Calculated properties

We ran PBE+D3(BJ) on hafnium titanium sulfide (Hf2TiS6) (P-3m1) (+0.8% biaxial strain in the (0001) plane) and found that its strain component in the direction normal to (0001) is -0.305 %.

We ran vdW-DF-C09 on FeCr2S2Se2 (C2/m) (+1.6% biaxial strain in the (001) plane) and found that its total magnetic moment per atom is 0.29 μB/atom.

We ran LDA on lithium gold chloride (Li5AuCl6) (C2/m) (on the lattice of Li5AgCl6) and found that its me* is 0.75 m0.

We ran GGA-PBE on intermetallic ZrNbMn (Imma) (-1.6% uniaxial strain along [001]) and found that its total magnetic moment per atom is 0.08 μB/atom.

We ran GGA-PBEsol on Sc2InGaSe6 (P-3m1) (remark: doubtful: it includes the strain energy of another functional's geometry) and found that its formation energy from the elements is -0.88 eV/atom.

We ran r²SCAN+rVV10 on potassium bismuth tin oxide (KBiSn2O6) (Amm2) (+2% uniaxial strain along [010]) and found that its reciprocal of the direction-averaged inverse hole effective mass is 1.652 m0.

We ran PBE+D3(BJ) on zirconium tin sulfide (ZrSnS4) (P2/m) and found that its formation energy from the elements is -1.03 eV/atom.

When Sr2Ag2AsPb (P-6m2) is calculated with PET-MAD-S 1.6 (machine-learned potential), the formation energy from the elements is -0.66 eV/atom.

When LiCo2BiO4 (P4/nmm) is calculated with r²SCAN, the maximum local spin moment is 2.570 μB.

We ran PBE+U on calcium cobalt fluoride (CaCoF4) (C2/c) and found that its total magnetic moment per atom is 0.00 μB/atom.

When platinum arsenide (PtAs2) (Pa-3) is calculated with GGA-PBE, the G_Hill is 83.36 GPa, the E_Hill is 207.7 GPa, the C11 is 290.7 GPa, the C12 is 58.84 GPa, the C44 is 66.68 GPa and the Hill-averaged Poisson ratio is 0.246.

When copper thallium fluoride (CuTlF4) (R-3m) is calculated with r²SCAN, the electronic density of states near the Fermi level (within about 0.2 eV) is 0.566 states/eV per atom, the spin polarization near the Fermi level is -77.36 % and the maximum local spin moment is 0.429 μB.

When Nb2CN (C2/m) is calculated with r²SCAN, the electronic density of states near the Fermi level (within about 0.2 eV) is 0.334 states/eV per atom.

We ran PET-OMat-S (machine-learned potential) on Cd2HgZnS4 (Cm) and found that its volume per atom is 23.4 Å³/atom.

When CsPbBr2Cl (P4/mmm) (+2% biaxial strain in the (110) plane) is calculated with GGA-PBE, the strain energy is 2.922 meV per atom and the avg. in-plane stress (+ = tension) is 0.576 GPa.

We ran GGA-PBEsol on MgSiO3 (Cm) and found that its G_Hill is 38.27 GPa, its E_Hill is 99.58 GPa, its Hill-averaged Poisson ratio is 0.301, its aggregate compressional wave velocity VP is 6.322 km s⁻¹ and its speed of sound (shear waves, polycrystal) is 3.372 km s⁻¹. In experiments on MgSiO3 (Pbca), the Poisson's ratio is 0.215 (295 K, Voigt-Reuss-Hill average of measured elastic constants). In experiments on MgSiO3 (perovskite (GdFeO3 type), Pnma), the shear modulus is 184.2 GPa (Hill average). In experiments on MgSiO3 (perovskite, Pnma), the longitudinal speed of sound is 10.94 km/s (298 K, isotropic average) and the transverse speed of sound is 6.53 km/s (298 K). In experiments on MgSiO3 (phase not stated), the Young's modulus is 90 GPa (ceramic).

When platinum germanide (PtGe) (P2_13) is calculated with PW91, the volume per atom is 16.8 Å³/atom. Experimentally, PtGe (Pnma) has a volume of 16.14 Å³/atom (diffraction).

We ran r²SCAN on niobium germanide (Nb3Ge) (Pm-3n) (on the lattice of V3Ge) and found that its electronic density of states near the Fermi level (within about 0.2 eV) is 0.970 states/eV per atom.

We ran AM05 on body-centered cubic Nb and found that its volume per atom is 17.5 Å³/atom. Experiment gives it a volume of 18.56 Å³/atom (diffraction).

When lead zirconium titanium oxide (Pb3ZrTi2O9) (P4mm) is calculated with MACE-MPA-0 (machine-learned potential) (remark: without LO-TO splitting), the maximum zone-center phonon frequency (no LO-TO splitting) is 884 cm-1.

We ran r²SCAN on potassium vanadium oxide (K4V5O12) (P-3m1) and found that its maximum local spin moment is 2.020 μB.

We ran HSE06@PBE on strontium hafnium oxide (SrHfO3) (P4/mbm) and found that its computed smallest valence-to-conduction band gap at the same k-point is 5.723 eV. Experimentally, SrHfO3 (Pnma) has a band gap of 6.1 eV (film, spectroscopic ellipsometry).

When titanium platinum sulfide (TiPtS4) (C2/m) is calculated with PBE+D3(BJ), the formation energy from the elements is -0.84 eV/atom.

We ran PW91 on a two-dimensional structure of ordered GaSe0.5S0.5 and found that its computed smallest valence-to-conduction band gap at the same k-point is 2.360 eV.

We ran MACE-MPA-0 (machine-learned potential) on In3GaO6 (R3) and found that its volume per atom is 12.3 Å³/atom.

We ran HSE on indium aluminum phosphide (InAl2P3) (P3m1) and found that its computed smallest valence-to-conduction band gap at the same k-point is 2.809 eV.

When PbGe2C (R3m) (-0.8% biaxial strain in the (11-20) plane) is calculated with LDA, the computed E_gap is 0.00 eV.

When SbVAs2F2 (P-6m2) is calculated with LDA+U, the electronic density of states near the Fermi level (within about 0.2 eV) is 0.320 states/eV per atom.

When HfGeO4 (Pmn2_1) is calculated with MACE-MPA-0 (machine-learned potential), the formation energy from the elements is -2.64 eV/atom.

When tin nitride (Sn3N4) (P31c) is calculated with HSE06@PBE, the computed smallest valence-to-conduction band gap at the same k-point is 1.459 eV. Measurements on Sn3N4 (γ, spinel, Fd-3m) find a band gap of 1.55 eV.

We ran PBEsol+D3(BJ) on ordered In0.75Ga0.25N (Pm) (-2% biaxial strain in the (001) plane) (remark: doubtful: the gap is so narrow that the bands may be crossed or inverted) and found that its computed smallest valence-to-conduction band gap at the same k-point is 0.100 eV.

We ran rigid-ion Morse (force field) on cubic ZrO2 (Fm-3m) (at 12 GPa) and found that its volume per atom is 10.6 Å³/atom. In experiments on ZrO2 (Fm-3m) at ambient pressure, the volume is 11.34 Å³/atom (diffraction).